Computed values

GFN1-xTB (tight binding) predicts that GeGa2O4 (space group Ama2) (-1% biaxial strain in the (010) plane) has a volume of 15 Å^3/atom. GGA-PBEsol predicts that In₂Ni (space group Fm-3m) has a volume of 19 Å^3/atom. HSE06 gives ordered K₀.₅Na₀.₅LiTe (space group P4mm) a volume of 28 Å^3/atom. vdW-DF2 predicts that ε-InSe has a volume of 34 Å^3/atom. HSE06 gives LaAg3Zn2 (space group P6/mmm) a volume of 21 Å^3/atom. PBE0 gives Cs3RbS2 (space group P-4m2) (at 0.5 GPa) a volume of 43 Å^3/atom. r²SCAN gives ZnBeS₂ (space group P-4m2) ((001) biaxial strain, ε = +1.5%) a volume of 17 Å^3/atom. HISS gives BiAgBaSe₃ (space group P2₁/m) a volume of 29 Å^3/atom. HSE06 predicts that C5Ge3Si2 (space group R3m) has a volume of 11 Å^3/atom. r2SCAN+rVV10 gives CuIrHf₂ (space group Fm-3m) a volume of 17 Å^3/atom. r²SCAN predicts that NaSnH (space group P21/m) has a volume of 22 Å^3/atom. GGA-PBEsol predicts that SnCdLi₂Te₃Se (space group Cm) has a volume of 30 Å^3/atom. HISS gives PbCs₂Br₂At₂ (space group I4/mmm) (at 1.5 GPa) a volume of 45 Å^3/atom. SCAN gives ordered Sn₀.₅Ge₀.₅ (space group P6₃mc) (-0.5% [0001] uniaxial strain) a volume of 29 Å^3/atom. rVV10 gives AlGaTe3 (space group Cmc21) a volume of 30 Å^3/atom. r2SCAN+SOC predicts that Sr₂Ca₂Pb₂P₂BiSb (space group Cm) has a volume of 33 Å^3/atom. HSE06 gives KRbCsAt₃ (space group C2/m) a volume of 56 Å^3/atom. MACE-MPA-0 (machine-learned potential) predicts that BaPd2Sn2 (space group C2/m) (+0.8% uniaxial strain along [100]) has a volume of 26 Å^3/atom. In experiments on unstrained Ba3In2O6 (I4/mmm), the volume is 17.29 Å³/atom (diffraction). r²SCAN predicts that Ba3In2O6 (space group I4/mmm) (+1% biaxial strain in the (110) plane) has a volume of 18 Å^3/atom. HSE06+D3(BJ) gives ordered Zr₀.₅Ti₀.₅Te₂ (space group P2/m) a volume of 26 Å^3/atom. r²SCAN predicts that ordered TaAs₀.₅P₀.₅ (space group R3m) has a volume of 17 Å^3/atom. optB88-vdW predicts that Ca2FeCo3Si2P2 (space group C2) (+2.4% biaxial strain in the (001) plane) has a volume of 15 Å^3/atom. AM05 predicts that wurtzite AlP (space group P6₃mc) ((0001) biaxial strain, ε = +0.8%) has a volume of 21 Å^3/atom. HSE06 gives ZnRu₃ (space group I4/mmm) a volume of 13 Å^3/atom. r²SCAN predicts that Si₃C (space group P-3m1) has a volume of 15 Å^3/atom. HISS+SOC predicts that Ag₂BaGeS₂Te₂ (space group C2) has a volume of 28 Å^3/atom. Experiment gives unstrained ZnO (P63mc) a volume of 11.90 Å³/atom (293 K, diffraction). GGA-PBEsol predicts that wurtzite ZnO (space group P6₃mc) ((10-10) biaxial strain, ε = -1%) has a volume of 12 Å^3/atom. PET-OMat-S (machine-learned potential) predicts that Sn₂Ni₃Cu₃ (space group Fmmm) has a volume of 14 Å^3/atom. r²SCAN gives Mo₃TaZr (space group Fmm2) a volume of 17 Å^3/atom. r²SCAN gives Ga₂SrSe₂Te₂ (space group Cccm) a volume of 31 Å^3/atom. r2SCAN+D3(BJ) predicts that ZrTiAg (space group I4mm) has a volume of 19 Å^3/atom. As measured, InBr (Cmcm) has a volume of 32.67 Å³/atom (diffraction). r²SCAN gives InBr (space group Fm-3m) a volume of 36 Å^3/atom.